{"compound": "Co1 F4 Li1", "space_group": "P21/c", "method": "r2SCAN+rVV10", "atomic volume [Å3/atom]": 10.4, "lab value": "volume = 10.65 Å³/atom (diffraction)"}
{"compound": "double perovskite Ba2YBiO6", "space_group": "Fm-3m", "method": "GGA-PBE", "ΔH_f [eV/atom]": -2.41}
{"compound": "CsCuBr3 (cesium copper tribromide)", "space_group": "I4/mcm", "method": "HSEsol", "density [g/cc]": 4.85}
{"compound": "Co3V2O8 (cobalt orthovanadate)", "space_group": "C2/m", "method": "r2SCAN+U", "calculated E_gap [eV]": 2.45}
{"compound": "GdLu5Al2C2", "space_group": "P4/mmm", "method": "r²SCAN", "maximum local moment m_max [μ_B]": 6.96, "μ_0M_s [T]": 0.00, "absolute DOS spin polarization at E_F [%]": 0.0, "energy of the lowest non-ferromagnetic order relative to the ferromagnetic state [meV per magnetic atom]": -9}
{"compound": "Co1 Os1 U2", "space_group": "P213", "method": "r²SCAN", "bulk modulus [GPa]": 222}
{"compound": "Sr4SiI4", "space_group": "C2/m", "method": "r2SCAN+rVV10", "B [GPa]": 18, "shear elastic modulus [GPa]": 10, "tensile modulus [GPa]": 26}
{"compound": "3R-Ta2CS2", "space_group": "R-3m", "method": "r2SCAN+rVV10", "ΔH_f [eV/atom]": -1.04}
{"compound": "As4 Mg7 Se6 Zr3", "space_group": "R-3m", "method": "LDA", "ΔH_f [eV/atom]": -1.17}
{"compound": "Sc3Pt4Al2", "space_group": "P-62m", "method": "r²SCAN", "ΔH_f [eV/atom]": -1.02}
{"compound": "EuRu4B4", "space_group": "P42/nmc", "method": "GGA-PBE", "density [g/cc]": 9.31, "energy above the convex hull of competing phases [meV per atom]": 72, "cohesive energy [eV/atom]": 6.33, "DOS at the Fermi level [per eV per atom]": 1.13}
{"compound": "Ba2 H5 O10 P3", "space_group": "P1", "system": "without spin polarization", "method": "r²SCAN", "ΔH_f [eV/atom]": -2.13}
{"compound": "elpasolite Cs2NaBiF6", "method": "r²SCAN", "ΔH_f [eV/atom]": -2.87}
{"compound": "(C8H12N2)(Br2)", "space_group": "Immm", "method": "r2SCAN+D4", "density [g/cc]": 1.53, "energy above the convex hull of competing phases [meV per atom]": 255}
{"compound": "BaLa4Bi4Te", "space_group": "I4/mmm", "method": "r²SCAN", "density [g/cc]": 7.20, "energy above the convex hull of competing phases [meV per atom]": 37, "cohesive energy [eV/atom]": 4.35, "DOS at the Fermi level [per eV per atom]": 0.023}
{"compound": "F4 Sn1 Sr1", "space_group": "P4/nmm", "method": "r2SCAN+rVV10", "shear elastic modulus [GPa]": 18, "tensile modulus [GPa]": 46}
{"compound": "O6 Th2 Zr1", "space_group": "Immm", "method": "r²SCAN", "net magnetic moment μ [Bohr magnetons per atom]": 0.00}
{"compound": "Na2BeO2", "space_group": "Ibam", "method": "HSE", "calculated smallest valence-to-conduction band separation at the same k-point [eV]": 5.74}
{"compound": "Au1 Li3 O3", "space_group": "P42/mnm", "method": "r²SCAN", "ΔH_f [eV/atom]": -1.50}
{"compound": "CsWCl6 (cesium hexachlorotungstate(V))", "space_group": "C2/c", "method": "GGA-PBE", "maximum local moment m_max [μ_B]": 0.58, "μ_0M_s [T]": 0.04, "absolute DOS spin polarization at E_F [%]": 100, "energy of the lowest non-ferromagnetic order relative to the ferromagnetic state [meV per magnetic atom]": 5}
{"compound": "MgS (magnesium sulfide)", "space_group": "P3m1", "method": "r²SCAN", "density [g/cc]": 2.49, "energy above the convex hull of competing phases [meV per atom]": 78, "cohesive energy [eV/atom]": 3.93, "lab value": "MgS (Fm-3m): density = 2.68 g/cm³ (pycnometry), cohesive energy = 4 eV per atom (from formation heats)"}
{"compound": "Ba4TiSnO8", "space_group": "Cmmm", "method": "derived from the RPA on the volume (on PBEsol's orbitals)", "RPA mass density [g/cc]": 6.33}
{"compound": "Fe3Br5F2", "space_group": "C2/m", "method": "r2SCAN+U+rVV10", "atomic volume [Å3/atom]": 23.9}
{"compound": "Cl3 Cs2 I3 Th1", "space_group": "R3m", "method": "HSE", "calculated E_gap [eV]": 4.46}
{"compound": "Ac1 Ni2 O6 Sr1", "space_group": "Fm-3m", "method": "r²SCAN", "net magnetic moment μ [Bohr magnetons per atom]": 0.10}
{"compound": "Cr1 K1 Se1", "space_group": "Cmcm", "method": "r²SCAN", "ΔH_f [eV/atom]": -0.61}
{"compound": "Fe2 K1 O5 Sb1", "space_group": "C2/c", "method": "r2SCAN+U", "ΔH_f [eV/atom]": -1.64}
{"compound": "Ir5 Lu7 Te8", "space_group": "Amm2", "method": "r²SCAN", "shear elastic modulus [GPa]": 37, "tensile modulus [GPa]": 96}
{"compound": "BaMg3Te4", "space_group": "I-42m", "system": "start: r²SCAN", "method": "GW (G0W0 from r2SCAN)", "calculated E_gap [eV]": 2.58}
{"compound": "tetragonal SFMO", "space_group": "I4/mmm", "method": "r2SCAN+U", "atomic volume [Å3/atom]": 12.3, "lab value": "volume = 12.28 Å³/atom (diffraction)"}
{"compound": "As1 Au2 K1", "space_group": "I41/amd", "method": "HSEsol", "net magnetic moment μ [Bohr magnetons per atom]": 0.00}
{"compound": "Bi1 Co2 O5 Rb1", "space_group": "Cmc21", "method": "r2SCAN+rVV10", "calculated smallest valence-to-conduction band separation at the same k-point [eV]": 0.81}